| compound | symmetry | case | functional | remark | result | expt. |
|---|---|---|---|---|---|---|
| 4H-SiC | P63mc | (10-10) surface, 10.7 Å film, hydrogen-capped | DFT-PBE | - | ionization potential 4.96 eV | - |
| W2MoSiGe5 | C2 | (001) surface, 13.5 Å film | PBE0 | - | calculated band gap 0.00 eV | - |
| ordered Y$_{2}$Se$_{0.5}$S$_{0.5}$Te$_{2}$ | No. 44 | neutral point defect $\mathrm{O_{i}}$, 30-atom cell, μ$_{i}$ = μ$_{i}$(pure element) | DFT-r2SCAN | - | defect formation energy -3.85 eV | - |
| PbSi$_{2}$Ge$_{3}$ | No. 119 | - | DFT-PBE | - | elastic constant C44 40.97 GPa | - |
| Al$_{2}$RbCsAs$_{2}$O$_{7}$ | No. 44 | - | DFT-PBEsol | doubtful | hole mass (harmonic mean over directions) 2.913 m_e | - |
| WSSe | No. 156 | neutral point defect $\mathrm{v_{S}}$ (site 2 of 4), 36-atom host supercell | DFT (LDA) | - | calculated widest gap near the Fermi level 0.535 eV; calculated gap between filled and empty levels 0.535 eV | WSSe (P3m1): optical gap 1.84 eV (film, 1 layer, photoluminescence band centre) |
| AlGaInN$_{3}$ | No. 156 | neutral point defect $\mathrm{v_{N}}$ (next to 1 Al and 3 In), 36-atom cell, μ$_{i}$ = μ$_{i}$(pure element) | DFT-PBEsol | - | defect formation energy 1.80 eV | - |
| Sn$_{2}$GeSeTe$_{2}$ (11$\bar{2}$0) surface | No. 156 | 4.3 Å thick film | DFT-r2SCAN | - | ionization potential 4.92 eV | - |
| MoSTe | Cm | - | PBE+D3(BJ) | - | energy of formation -0.61 eV per atom | - |
| CoW (11$\bar{2}$0) surface | No. 187 | 5.4 Å thick film | DFT-PBEsol | - | mean distance to the nearest neighbour 2.447 Å; distance between the film's outermost nuclei 3.688 Å; shortest distance between two atoms 2.411 Å | - |
| ordered W$_{0.5}$Mo$_{0.5}$S$_{2}$ | No. 8 | - | HSE06@PBE | - | calculated smallest direct gap 2.040 eV | W0.5Mo0.5S2 (alloy, P63/mmc): smallest direct gap 1.92 eV (80 K, reflectance) |
| tungstenite (WS$_{2}$) | No. 194 | neutral point defect $\mathrm{v_{S}}$, 24-atom supercell at +2% equibiaxial strain parallel to (0001), W-rich growth conditions | DFT-PBE | doubtful: it includes the strain energy of another functional's geometry | defect formation energy 1.95 eV | - |